BaCoO2 (I-42d) / r2SCAN / volume 15.3 Å^3/atom [experiment: BaCoO2 (P3121): volume 16.62 Å³/atom (diffraction)]